First-principles data

We ran PBEsol on ScAl₃O₆ (space group R3, No. 146) (under biaxial strain of -0.5% in the (0001) plane) and found that its lattice constant a is 4.896 Å, its lattice constant c is 13.27 Å, its density is 4.013 g/cm³, its mean distance to the nearest neighbour is 1.882 Å, its shortest distance from O to its first shell of neighbours is 1.856 Å and its longest distance from O to its first shell of neighbours is 2.198 Å. We ran PBEsol on TiReFeRh (space group P4mm, No. 99) and found that its magnetic moment is 0.37 μB per atom. When Sb₂B₃N₅ (space group R3m, No. 160) (-2% [0001] uniaxial strain) is calculated with SevenNet-l3i5 (machine-learned potential), the volume is 10.1 Å³ per atom. We ran r2SCAN on Ti₂V₂Si₃Ge (space group Pm, No. 6) and found that its density of states within about 0.2 eV of the Fermi level is 0.649 states/eV per atom. We ran PBEsol on Ba₆AgIn (space group P-6m2, No. 187) (remark: without LO-TO splitting) and found that its highest zone-center phonon is 95 cm⁻¹. We ran HSE06@PBE on InGaAl2Sb4 (space group Pmm2) and found that its calculated smallest direct gap is 1.219 eV. When Hf₂NTe (space group Pmm2, No. 25) is calculated with vdW-DF2, the formation energy is -0.64 eV per atom. We ran PBE on AgCuPdSn (space group F-43m) and found that its density of states within about 0.2 eV of the Fermi level is 0.342 states/eV per atom and its mean Fermi velocity is 9.804 10⁵ m/s. We ran PET-OMat-S (machine-learned potential) on Ru₄GeSi₃ (space group R3, No. 146) (remark: without LO-TO splitting) and found that its highest zone-center phonon is 420 cm⁻¹. We ran PET-OMat-S (machine-learned potential) on HfSi₅C₅Sn (space group P3m1, No. 156) and found that its volume is 13.2 Å³ per atom. We ran PBE on NdFeCuSi₃ (space group P-6m2, No. 187) (with the lattice vectors of NdFeAuSi₃) and found that its magnetic moment is 0.54 μB per atom. We ran PBEsol on Cd₄HgSe₂Te₃ (space group Imm2, No. 44) (under biaxial strain of -1% in the (100) plane) and found that its volume is 31.5 Å³ per atom. When Sn₂BiTaO₆ (space group R-3, No. 148) is calculated with r2SCAN+rVV10 (remark: doubtful: it includes the strain energy of another functional's geometry), the formation energy is -1.93 eV per atom. We ran CHGNet 0.3.0 (machine-learned potential) on Si₂GeSn (space group R3m, No. 160) (-0.5% [11-20] uniaxial strain) (remark: doubtful: it relaxed to a cell whose proportions differ from the given one's by over 8%) and found that its volume is 24.5 Å³ per atom. When RbO (space group Immm) is calculated with r2SCAN, the hole mass (harmonic mean over directions) is 2.724 m_e. When orthorhombic Ca₂Si (space group Pnma, No. 62) is calculated with r2SCAN, the lowest optical phonon at the zone centre (negative if imaginary) is 93.74 cm⁻¹. When CsK3 (space group Fm-3m) is calculated with PBE (remark: doubtful), the mean Fermi velocity is 5.246 10⁵ m/s. We ran PBE on VHfCN (space group R3m, No. 160) and found that its volume is 10.5 Å³ per atom. When Hf₃Ti₃C₄ (space group P3m1, No. 156) is calculated with r2SCAN+rVV10 (remark: doubtful: it includes the strain energy of another functional's geometry), the formation energy is -0.86 eV per atom. When W₃NbSi₈ (space group C2/m, No. 12) is calculated with PBEsol, the formation energy is -0.48 eV per atom. We ran PBE+D3(BJ) on Ga₄SeS₃ (space group P3m1, No. 156) (under biaxial strain of -2.4% in the (0001) plane) and found that its lattice constant a is 3.546 Å, its lattice constant c is 15.72 Å, its density is 4.402 g/cm³, its mean distance to the nearest neighbour is 2.351 Å, its shortest distance from Ga to its first shell of neighbours is 2.328 Å and its longest distance from Ga to its first shell of neighbours is 2.445 Å. We ran AM05 on Ba₂CaB₂O₆ (space group C2/m, No. 12) (under biaxial strain of -2% in the (001) plane) and found that its calculated band gap is 4.16 eV. When Zn₂SSe (space group P3m1, No. 156) (under biaxial strain of +2% in the (0001) plane) is calculated with PBE (remark: without LO-TO splitting), the highest zone-center phonon is 283 cm⁻¹. When ZrO₂ (space group P4₂/nmc, No. 137) (under biaxial strain of +1.5% in the (110) plane) is calculated with rigid-ion Morse (force field) (remark: doubtful), the volume is 11.3 Å³ per atom. Experiment gives unstrained ZrO2 (P42/nmc) a volume of 11.16 Å³/atom (diffraction).